DFT results

alpha-quartz silica, -1.6% biaxial strain in the (0001) plane / SCAN / calculated band gap: 6.84 eV; vs experiment: unstrained SiO2 (α-quartz, P3121): band gap = 8.9 eV
PbSiP₂ (R3m), -1.6% biaxial strain in the (0001) plane / HSE06 / calculated smallest direct gap: 1.744 eV
MgGeN2 (P3m1) / MACE-MPA-0 (machine-learned potential) / G_VRH: 67.70 GPa / modulus of elasticity (Hill average): 172.9 GPa / elastic tensor component C11: 227.2 GPa / elastic tensor component C12: 83.31 GPa / elastic tensor component C13: 68.95 GPa / elastic tensor component C33: 266.5 GPa
Ba₂SrTi₃O₉ (Pm), -1.6% biaxial strain in the (001) plane / PET-MAD-S 1.6 (machine-learned potential) / average volume per atom: 12.5 Å^3/atom
NiO (nickel(II) oxide) (R3̄m) / BLYP / maximum site-projected spin moment: 1.331 μ_B; vs experiment: ordered moment = 2 μB (rhombohedral, for Ni, neutron diffraction)
InSc₃O₆ (Cm) / PBE / avg. 1NN shell distance (Sc site): 2.069 Å
In₂GaAlN₄ (P3m1), +1.2% uniaxial strain along [0001] / PBEsol / mean strain normal to the load axis: -0.305 %
2H delafossite cuprous aluminate, -3.6% biaxial strain in the (0001) plane / optB88-vdW / average volume per atom: 9.6 Å^3/atom; vs experiment: unstrained CuAlO2 (P63/mmc): volume = 9.99 Å³/atom (diffraction)
Ag₂PbGeSe₄ (I4̄) / PET-MAD-S 1.6 (machine-learned potential) (remark: without LO-TO splitting) / highest optical phonon frequency at Γ: 246 1/cm
rock-salt cesium chloride, +1% biaxial strain in the (001) plane / PBEsol (remark: without LO-TO splitting) / highest optical phonon frequency at Γ: 102 1/cm; vs experiment: CsCl (Pm-3m): highest zone-centre phonon = 101 cm⁻¹ (film, far-infrared transmission)
anti-CdCl2-type caesium oxide, -3.6% biaxial strain in the (0001) plane / PBEsol / average volume per atom: 32.3 Å^3/atom; vs experiment: unstrained Cs2O (R-3m): volume = 33.10 Å³/atom (diffraction)
GeSc₂SeTe₃ (Imm2) / PBEsol (remark: doubtful: the gap is so narrow that the bands may be crossed or inverted) / calculated band gap: 0.09 eV
W₆MoN₇ (P6̄m2), +3% biaxial strain in the (11-20) plane / CHGNet 0.3.0 (machine-learned potential) / E_strained − E_unstrained: 20.32 meV/atom / mean in-plane normal stress in the tension-positive convention: 9.141 GPa
Ga₂B₃N₃P₂ (Cm), at 5 GPa / WC / calculated band gap: 1.05 eV
4H-SiC (P63mc), -2% uniaxial strain along [0001] / GFN1-xTB (tight binding) / E_strained − E_unstrained: 6.165 meV/atom / uniaxial stress (tension positive): -8.794 GPa
TaMoS₂Se₂ (P6̄m2), -1.5% uniaxial strain along [1-100] / PBE+D3(BJ) / density of states within about 0.2 eV of the Fermi energy: 0.447 states/eV per atom / E_strained − E_unstrained: 2.590 meV/atom / uniaxial stress (tension positive): -2.764 GPa
AuBi8Sb (C222) / SevenNet-l3i5 (machine-learned potential) / average volume per atom: 32.2 Å^3/atom
Ba4InNbO8 (C2/m), +1% biaxial strain in the (100) plane / MACE-MPA-0 (machine-learned potential) / E_strained − E_unstrained: 1.634 meV/atom / mean in-plane normal stress in the tension-positive convention: 1.484 GPa
TiAgAl₂ (P4/mmm) / PBE / density of states within about 0.2 eV of the Fermi energy: 0.498 states/eV per atom / mean carrier speed at the Fermi energy: 4.489 10⁵ m/s
Rb₂PdTe₂ (Immm), +3% biaxial strain in the (001) plane / revTPSS / calculated smallest direct gap: 1.372 eV
TaSiC2 (P3m1) / SevenNet-l3i5 (machine-learned potential) (remark: without LO-TO splitting) / highest optical phonon frequency at Γ: 836 1/cm
Cu3Au-type HfRh₃, -2.4% biaxial strain in the (001) plane / SevenNet-l3i5 (machine-learned potential) (remark: without LO-TO splitting) / highest optical phonon frequency at Γ: 197 1/cm
Pb₂TiHfO₆ (I4mm) / MACE-MPA-0 (machine-learned potential) / formation enthalpy: -2.59 eV per atom
fcc nickel hydride / MACE-MPA-0 (machine-learned potential) / K_0: 191 GPa; vs experiment: bulk modulus = 191 GPa (gamma2, fcc metal lattice with octahedral H (rocksalt), powder, 300 K, x-ray diffraction equation of state)
Ta5As4 (I4/m) / PBE / formation enthalpy: -0.51 eV per atom
SnPb3 (P-4m2) / PBE / formation enthalpy: 0.21 eV per atom
chalcopyrite cadmium germanium arsenide / optB88-vdW / average volume per atom: 26.8 Å^3/atom
Nb (Fm-3m) / PBE / density of states within about 0.2 eV of the Fermi energy: 1.524 states/eV per atom / mean carrier speed at the Fermi energy: 4.895 10⁵ m/s
Sb4S3Se3, sheet, +1% biaxial strain in its plane / PBE (remark: doubtful) / E_vac − E_CBM: 4.65 eV
Li₂NbBiO₆ (R3) / PBEsol (remark: without LO-TO splitting) / highest optical phonon frequency at Γ: 714 1/cm
InBSb2 (P-4m2) / PBEsol / lowest zone-centre optic mode frequency (negative when imaginary): 33.42 1/cm
Ti₃Nb (Imm2), -3% biaxial strain in the (100) plane / PBE / density of states within about 0.2 eV of the Fermi energy: 1.254 states/eV per atom / mean carrier speed at the Fermi energy: 2.786 10⁵ m/s / E_strained − E_unstrained: 27.46 meV/atom / mean in-plane normal stress in the tension-positive convention: -8.091 GPa